Simulation summary

When F$_5$LiO$_3$Zn$_5$ (R3m) is calculated with vdW-DF2, the ΔE$_f$ is -2.35 eV atom⁻¹.
When BrCu$_2$Sb (P3m1) is calculated with DFT-PBEsol, the ΔE$_f$ is -0.01 eV atom⁻¹.
We ran optB88-vdW on GaSeTeTl (R3m) and found that its ΔE$_f$ is -0.24 eV atom⁻¹.
We ran DFT-PBEsol on ordered Sc$_{0.5}$In$_{0.5}$Co$_3$N (P4/mmm) and found that its ΔE$_f$ is -0.28 eV atom⁻¹.
We ran DFT (LDA) on Al$_2$O$_6$PbTi (P-3m1) (remark: doubtful: it includes the strain energy of another functional's geometry) and found that its ΔE$_f$ is -2.68 eV atom⁻¹.
We ran DFT-r2SCAN on MgSiN2 (P3m1) and found that its ΔE$_f$ is -0.99 eV atom⁻¹.
We ran PBE+D3(BJ) on Cl$_8$ScTa (P2) and found that its ΔE$_f$ is -1.73 eV atom⁻¹.
We ran DFT-PBEsol on HNaNb$_2$O$_6$ (R3) (remark: doubtful: it includes the strain energy of another functional's geometry) and found that its ΔE$_f$ is -2.37 eV atom⁻¹.
We ran DFT-PBE on B2 AlRu (Pm-3m) and found that its ΔE$_f$ is -0.62 eV atom⁻¹. Measurements on it find a formation enthalpy of -124.1 kJ/mol (powder, direct synthesis calorimetry).
We ran DFT-PBEsol on Bi$_3$SSe$_2$ (P-3m1) and found that its ΔE$_f$ is -0.20 eV atom⁻¹.
When FeCo2Ni3 (C2/m) is calculated with MACE-MPA-0 (machine-learned potential), the ΔE$_f$ is -0.03 eV atom⁻¹.
We ran RPBE on Ag$_2$Ir$_3$Ru$_5$ (Cmmm) (remark: doubtful: it includes the strain energy of another functional's geometry) and found that its ΔE$_f$ is 0.41 eV atom⁻¹.
When NbS$_8$Sn$_3$ (Pm) is calculated with DFT-r2SCAN (remark: doubtful: it includes the strain energy of another functional's geometry), the ΔE$_f$ is -0.63 eV atom⁻¹.
We ran r²SCAN+SOC on SSbTh (P4/nmm) and found that its ΔE$_f$ is -1.54 eV atom⁻¹.
When monoclinic HfNbO4 (P2_1) is calculated with DFT-PBE (remark: doubtful: it includes the strain energy of another functional's geometry), the ΔE$_f$ is -2.90 eV atom⁻¹.
We ran PBE+D3(BJ) on BiPSeTe$_2$ (R3m) and found that its ΔE$_f$ is -0.06 eV atom⁻¹.
When ordered Sn$_{0.25}$Si$_{0.25}$Ge$_{0.5}$ (P3m1) is calculated with DFT-PBE, the ΔE$_f$ is 0.08 eV atom⁻¹.
We ran PBE+D3(BJ) on Nb2W2Se5Te3 (Pm) and found that its ΔE$_f$ is -0.52 eV atom⁻¹.
We ran DFT-PBEsol on SrAg4PSb (R3m) and found that its ΔE$_f$ is -0.29 eV atom⁻¹.
When Cu$_3$KS$_2$ (C2/m) is calculated with PET-MAD-S 1.6 (machine-learned potential), the ΔE$_f$ is -0.60 eV atom⁻¹.
When Br$_3$Cs$_2$I$_3$W (R3m) is calculated with SevenNet-l3i5 (machine-learned potential), the ΔE$_f$ is -1.05 eV atom⁻¹.
When a 2D sheet of Zr2As2ClBr is calculated with DFT (LDA), the ΔE$_f$ is -1.17 eV atom⁻¹.
We ran DFT-r2SCAN on ordered ZnSn$_{0.5}$Si$_{0.5}$O$_3$ (R3) and found that its ΔE$_f$ is -2.01 eV atom⁻¹.
We ran revTPSS on C$_4$HfNbTa$_2$V$_2$ (Pm) and found that its ΔE$_f$ is -0.64 eV atom⁻¹.
When Zr10AlGaSn6 (P-31m) is calculated with DFT-PBEsol, the ΔE$_f$ is -0.71 eV atom⁻¹.
When PbSnTe$_2$ (R-3m) is calculated with DFT-r2SCAN (remark: doubtful: it includes the strain energy of another functional's geometry), the ΔE$_f$ is -0.38 eV atom⁻¹.
We ran DFT-PBEsol on RbLaCuO3 (Imm2) and found that its ΔE$_f$ is -1.89 eV atom⁻¹.
When GdK$_3$O$_8$P$_2$ (P2$_1$/m) is calculated with PBE+U, the ΔE$_f$ is -2.98 eV atom⁻¹.
We ran PBE+D2 on α-gallium sesquioxide (R-3c) (remark: doubtful: it includes the strain energy of another functional's geometry) and found that its ΔE$_f$ is -1.91 eV atom⁻¹. As measured, Ga2O3 (β, monoclinic, C2/m) has a formation enthalpy of -1089.1 kJ/mol.
When BiLaO$_6$Sc$_2$ (P3m1) is calculated with DFT-PBEsol (remark: doubtful: it includes the strain energy of another functional's geometry), the ΔE$_f$ is -2.86 eV atom⁻¹.
We ran DFT-PBE on Dy3NiCrSe7 (P63) and found that its ΔE$_f$ is -1.47 eV atom⁻¹.
We ran DFT-PBE on GaO$_3$Sc (R3c) and found that its ΔE$_f$ is -2.63 eV atom⁻¹.